Computed values

rhombohedral CdCrSSe (R3m, no. 160) by PW91 => calculated band gap 0.00 eV
orthorhombic Pb₂ZrNbO₆ (Pmm2, no. 25) by PBEsol => density of electronic states g(E) within roughly 0.2 eV on either side of the Fermi level 0.293 states/eV per atom
CdCl2-type nickel dichloride, (0001)-plane biaxial strain: -1.5% by B3LYP => maximum site-projected spin moment 1.577 μB [expt.: unstrained NiCl2 (R-3m): ordered moment 2.11 μB (for Ni)]
monoclinic Sc₂GeHfO₇ (Cm, no. 8) by LDA => cell volume per atom 13.0 A^3/atom
monoclinic Ge₂Bi₂S₂Te₃ (Cm, no. 8) by PET-OMat-S (machine-learned potential) => E_f -0.12 eV/atom
monoclinic Sr₄ScNbS₈ (C2/m, no. 12) by MACE-MPA-0 (machine-learned potential) => cell volume per atom 25.8 A^3/atom
cubic CoFe (Pm-3m, no. 221) by PBEsol (remark: without LO-TO splitting) => highest-frequency Γ mode without LO–TO splitting 249 cm^-1
trigonal tin(IV) nitride (P31c, no. 159) by SevenNet-l3i5 (machine-learned potential) => cell volume per atom 17.5 A^3/atom
Sn3Zn2O5 (R-3m) by vdW-DF-cx => E_f -1.12 eV/atom
orthorhombic Y₃In₄AlN₈ (C222, no. 21) by PBEsol => cell volume per atom 12.8 A^3/atom
ordered WSe₁.₅Te₀.₅, nanosheet, ε_biax = -2% in plane by PBE => strain energy 11.62 meV/atom, average in-plane stress σ2D (+ tensile, − compressive) -2.844 N/m
hexagonal Ti₁₂BCSi₄ (P-62m, no. 189), (0001)-plane biaxial strain: -1.6% by SevenNet-l3i5 (machine-learned potential) => cell volume per atom 14.3 A^3/atom
GaAl2Sb2As (P3m1), +2% biaxial strain in the (10-10) plane by PBE (remark: without LO-TO splitting) => highest-frequency Γ mode without LO–TO splitting 326 cm^-1
cubic barium difluoride (Fm-3m, no. 225), [111] axis strained uniaxially by -0.8% by PBE => strain energy 0.257 meV/atom, uniaxial stress (tension positive) -0.493 GPa
dhcp aluminium, (0001)-plane biaxial strain: +1% by PBEsol => strain component in the direction normal to (0001) -0.417 %
CuCl (Fm-3m) by LAK => elastic stiffness constant C11 58.23 GPa, elastic stiffness constant C12 69.66 GPa, elastic stiffness constant C44 28.16 GPa
CuI (P3m1), +2% biaxial strain in the (0001) plane, other dimensions held by PBE+D3(BJ) => calculated direct gap Eg,dir 1.608 eV [expt.: unstrained CuI (sphalerite, F-43m): band gap 2.95 eV (298 K, direct)]
tetragonal MnPdNi₆ (P4/mmm, no. 123) by PET-OMat-S (machine-learned potential) => elastic stiffness constant C44 114.9 GPa
orthorhombic W₂MoSi₆ (C222, no. 21), under 10 GPa by LDA => cell volume per atom 12.6 A^3/atom
cubic ordered SrZr₀.₅Ti₀.₅O₃ (Fm-3m, no. 225) by rigid-ion Morse (force field) => cell volume per atom 13.1 A^3/atom
BaPbZrSnO6 (Pmm2) by PBE (remark: doubtful) => harmonic mean of the directional hole effective masses 1.742 mₑ
rhombohedral PtCrO₂ (R-3m, no. 166) by LDA (remark: not the ground state; doubtful) => density of electronic states g(E) within roughly 0.2 eV on either side of the Fermi level 0.251 states/eV per atom, degree of spin polarisation around EF 19.93 %
MgLiBi (P4/nmm) by HSE06 => calculated band gap 0.00 eV [expt.: MgLiBi (antifluorite type, F-43m): band gap 0.4 eV]
monoclinic Cd₄HfSnO₈ (P2/m, no. 10), under 7.5 GPa by PBE (remark: doubtful) => harmonic mean of the directional hole effective masses 2.155 mₑ